r²SCAN+rVV10 predicts that Sr2ScAs2 [Ibam] has a calculated E$_g$ of 0.00 eV.
HSE06 hybrid DFT gives Sr₃Th₂PuN₆ [C2/m] a calculated E$_g$ of 1.43 eV.
HSE06 hybrid DFT gives Rb5BrCl4 [C2/m] a calculated E$_g$ of 5.86 eV.
HSE06 hybrid DFT predicts that Ac2Sc2Si2C [I4/mmm] has a calculated E$_g$ of 0.00 eV.
HSE06 hybrid DFT gives Heusler Ru$_2$TaAl a calculated E$_g$ of 0.44 eV.
HSE06 hybrid DFT gives Sr$_2$Au$_7$Sb [P$\bar{4}$m2, #115] a calculated E$_g$ of 0.00 eV.
HSE06 hybrid DFT predicts that C$_{14}$H$_9$Cl$_2$N [P$\bar{1}$, #2] has a calculated E$_g$ of 3.32 eV.
r²SCAN+rVV10 gives C8H6O6Pb [P-1] a calculated E$_g$ of 2.97 eV.
HSE06 hybrid DFT predicts that Pa2BeSi3 [Pmm2] has a calculated E$_g$ of 0.00 eV.
r2SCAN meta-GGA gives CaMn$_2$P$_2$ [P$\bar{3}$m1, #164] a calculated E$_g$ of 0.91 eV.
HSE06 hybrid DFT predicts that Ti$_2$TeS$_3$ [Pm, #6] has a calculated E$_g$ of 0.00 eV.
r²SCAN+rVV10 predicts that C12H8F12I2N2 [P-1] has a calculated E$_g$ of 4.47 eV.
r²SCAN+rVV10 predicts that RaCm$_2$Si$_2$S$_8$ [Cc, #9] has a calculated E$_g$ of 2.70 eV.
HSE06 hybrid DFT predicts that ZnInAlF₆ [Imma] has a calculated E$_g$ of 5.01 eV.
HSE06 hybrid DFT gives CsBeVO$_4$ [Pnma, #62] a calculated E$_g$ of 4.84 eV.
HSE06 hybrid DFT predicts that PbPdSi(P$_2$O$_7$)$_2$ [P2$_1$/m, #11] has a calculated E$_g$ of 4.01 eV.
HSE06 hybrid DFT gives Ra$_3$CoO$_5$ [I4/mcm, #140] a calculated E$_g$ of 1.98 eV.
r²SCAN+U+rVV10 gives VO(SeO3)·H2O [P-1] a calculated E$_g$ of 2.19 eV.
r2SCAN meta-GGA predicts that Mg$_2$TaNi$_3$Sb$_3$ [Cc, #9] has a calculated E$_g$ of 0.49 eV.
HSE06 hybrid DFT predicts that C8H20NiO4P2S4 [P21/c] has a calculated E$_g$ of 3.53 eV.
HSE06 hybrid DFT predicts that HfPo$_2$ [P$\bar{3}$m1, #164] has a calculated E$_g$ of 0.00 eV.
HSE06 hybrid DFT gives FrK2Sc(PO4)2 [P-3m1] a calculated E$_g$ of 6.16 eV.
r²SCAN+rVV10 gives uranium antimonide [R$\bar{3}$m, #166] a calculated E$_g$ of 0.00 eV. In the lab, USb (NaCl type, Fm-3m) shows a band gap of 0 eV (metallic, no gap).
HSE06 hybrid DFT predicts that lanthanum tungsten nitride [P4/mbm, #127] has a calculated E$_g$ of 0.00 eV. Experiment gives LaWN3 (R3c) a band gap of 1.2 eV (powder).